Calculated properties

compound  symmetry  functional  volume [Å³ per atom]  lab value
AgBiSCl2  Cmcm, No. 63  HSEsol  23.5  volume 24.02 Å³/atom (diffraction)